DFT results

With DFT-PBEsol, we obtain for tetragonal rutile tin dioxide ((100) plane strained biaxially by +0.75%) (remark: without LO-TO splitting) a highest zone-center phonon of 727 cm⁻¹. Experimentally, unstrained SnO2 (rutile, P42/mnm) has a highest zone-centre phonon of 779.2 cm⁻¹ (powder, Raman).
Calculations on cubic TiCoAgCu (F-43m) with DFT-PBEsol yield a formation energy of 0.07 eV per atom.
Calculations on cubic cesium silver bismuth chloride with MACE-MPA-0 (machine-learned potential) yield a volume of 33.3 Å³ per atom. When it is measured, the volume is 31.43 Å³/atom (293 K, diffraction).
Calculations on rhombohedral MgPb₃SnS₅ (R3m) with PET-OMAD-S (machine-learned potential) yield a lowest optical phonon at the zone centre (negative if imaginary) of 33.95 cm⁻¹.